* In2Cu2STeSe2 in C2: PBE+U (remark: doubtful: the gap is so narrow that the bands may be inverted) electron band mass 0.05 m0
* Ti2CN in R-3m, O incorporated on the C sublattice, 1 in 7: LDA substitutional energy -4.43 eV
* (100)-oriented Zn2Mg5O7 surface in C2/m, 9.4 Å film: rigid-ion Morse (force field) surface energy per unit area 1.46 J m⁻²
* CuMg3O4 in Pm-3m: PBE a 4.245 angstrom, crystallographic density Dx 4.353 g/cm3, average nearest-neighbor distance 2.122 angstrom, mean bond length at the Cu site for 6-fold coordination 2.122 angstrom
* SnSi3 in R-3m, In incorporated on the Sn sublattice, 1 in 8: PET-OMAD-S (machine-learned potential) substitutional energy 0.43 eV
* Si3C5 in P-43m: PBEsol crystallographic density Dx 3.273 g/cm3, average nearest-neighbor distance 1.734 angstrom, a 4.183 angstrom, mean bond length at the C site for 4-fold coordination 1.783 angstrom, mean bond length at the Si site for 4-fold coordination 1.871 angstrom
* (11-20)-oriented Zn3MgO4 surface in P3m1, 8.2 Å film: r2SCAN+rVV10 computed minimum direct band gap 2.076 eV; vs experiment: Mg0.25Zn0.75O (alloy, wurtzite, P63mc): band gap 3.8 eV (film, 300 K, optical absorption)
* (11-20)-oriented CuMgSrSb2 surface in P3m1, 8.9 Å film: PBEsol electron work function 3.50 eV
* (100)-oriented θ-alumina surface, 17.4 Å film: PBE0@PBE computed minimum direct band gap 6.997 eV; vs experiment: bulk Al2O3 (R-3c): band gap 9.0 eV
* (001)-oriented scheelite-type hafnium germanate surface, 7.9 Å film: revPBE (remark: doubtful: it includes the strain energy of another functional's geometry) surface energy per unit area 0.80 J m⁻²
* (11-20)-oriented Co2NbScSb2 surface in R3m, 6.3 Å film: PBE computed band-gap energy 0.00 eV
* SnSi5C6 in Cm: PBE electron band mass 0.28 m0
* (0001)-oriented Mg2Au3 surface in P-3m1, 11.2 Å film: PBEsol (remark: doubtful) DOS within ~0.2 eV of EF 0.380 states/eV per atom
* (010)-oriented AlGa4InN6 surface in Cm, 9.8 Å film: PBE0@PBE computed band-gap energy 3.58 eV
* Ga2ScLa3Te9 in P31m: PBE+D3(BJ) directionally averaged hole effective mass (harmonic mean) 0.574 m0, LaScTe3–LaGaTe3 mixing energy (P3m1 endmembers as reference) 6.607 meV/atom
* (11-20)-oriented InGaN2 surface in R-3m, 9.5 Å film: PBE surface energy per unit area 1.16 J m⁻²
* (110)-oriented elpasolite CoNaRb2F6 surface, 6.1 Å film: r2SCAN valence band maximum below the vacuum level 6.27 eV
* NbLa3O7 in Cmcm: PBEsol a 11.10 angstrom, b lattice parameter 7.484 angstrom, c-axis lattice parameter 7.734 angstrom, crystallographic density Dx 6.427 g/cm3, average nearest-neighbor distance 2.148 angstrom, mean bond length at the La site for 4-fold coordination 2.403 angstrom; vs experiment: a = 11.176, b = 7.639, c = 7.761 Å (polycrystal, X-ray diffraction, on the paper's own axes)
* Sn2GeC3Si4 in Cm: MACE-MPA-0 (machine-learned potential) (remark: doubtful: it relaxed to a cell whose proportions differ from the given one's by over 8%) ΔHf 0.29 eV/atom
* SnSi3C4 in R3m, Ge incorporated on the Sn sublattice, 1 in 4: GFN1-xTB (tight binding) computed maximum gap around the Fermi energy 1.689 eV, computed energy gap between occupied and unoccupied states 1.689 eV
* (11-20)-oriented AgLaO2 surface in P63/mmc, 9.6 Å film: HSEsol valence band maximum below the vacuum level 4.92 eV
* Co4Pd3 in C2/m, Cu substituting for Pd (site 2 of 2), 16.7% Cu: PBEsol total spin magnetic moment of the cell 15.46 Bohr magnetons, largest local spin magnetic moment μ_spin 1.832 Bohr magnetons
* TiZrSe2Te2 in Pm, sheet, 2 layers: optB88-vdW (remark: doubtful) electron work function 5.10 eV
* PdLi2H4 in I4/mmm: LDA volume per atom 8.7 Å³/atom